Crystal	Space group	System	Theory	Remark	Volume [Å³ per atom]	experiment
Hf3Ir	P63/mmc	at 5 GPa	DFT-PBE	-	19.0	-
tetragonal ordered CdSe0.75Te0.25	P4/mmm, #123	-	DFT (LDA)	-	23.2	-
K3TaO8	I-42m	+0.8% biaxial strain in the (001) plane	DFT-r2SCAN	-	15.2	-
trigonal Co9NbTa2	P-3m1, #164	at 10 gigapascals	DFT-r2SCAN	-	11.3	-
orthorhombic Cu2NiCo	Pmm2, #25	uniaxial strain ε = +2% along [100]	DFT-PBE	-	11.4	-
Cd3B2Pb3C2	P-6m2	at 16 GPa	PET-OMAD-S (machine-learned potential)	-	16.4	-
orthorhombic NiPtCoFe	Pmmm, #47	+1.2% biaxial strain parallel to (010)	DFT-PBEsol	-	12.0	-
MnFeCo3Pd3	Pmmm	-	DFT-PBE	doubtful	13.2	-
hexagonal PbNi5Gd	P63/mmc, #194	-	PBE+U	-	14.9	-
tetragonal ordered Hf0.75Zr0.25O2	I-42m, #121	-1% biaxial strain parallel to (001)	DFT-PBE	-	11.1	-
orthorhombic GaScYN3	Imm2, #44	-	DFT-PBE	-	12.2	-
orthorhombic Mn2Ca3O7	Cmcm, #63	-	DFT-PBE	-	11.4	volume 11.21 Å³/atom (diffraction)
tetragonal AlNiLa2O6	P4/mmm, #123	-	DFT-PBEsol	-	10.8	-
orthorhombic Sn2NiAg5	Pmmn, #59	+0.8% biaxial strain parallel to (100)	DFT-PBEsol	-	17.3	-
monoclinic ordered In0.6Al0.2Ga0.2Sb	Cm, #8	-	MACE-MPA-0 (machine-learned potential)	-	33.4	-
tetragonal Ni3Pd3CoMn	P4mm, #99	uniaxial strain ε = +2% along [001]	PET-OMat-S (machine-learned potential)	-	13.0	-
Ag4In7Sn	P-43m	-	DFT (LDA)	-	22.9	-
orthorhombic ordered Sr3Si0.5Ge0.5O	Pmma, #51	+1.6% biaxial strain parallel to (001)	DFT-PBE	-	26.9	-
A-type Y2O3	P-3m1	+2% biaxial strain in the (10-10) plane	DFT-PBEsol	-	13.5	unstrained Y2O3 (Ia-3): volume 14.91 Å³/atom (diffraction)
orthorhombic In2Sc2YN5	Imm2, #44	+1.6% biaxial strain parallel to (001)	DFT-PBEsol	-	12.6	-
hexagonal Ir2Si	P63/mmc, #194	-	DFT (LDA)	-	13.3	-
rhombohedral AsSbSeTe2	R3m, #160	-	PBE+D3(BJ)	-	27.5	-
trigonal ordered Sn0.25Ge0.75	P3m1, #156	-	r2SCAN+rVV10	-	25.5	-
orthorhombic Cu3InO2	Cmme, #67	-	DFT-r2SCAN	-	15.1	-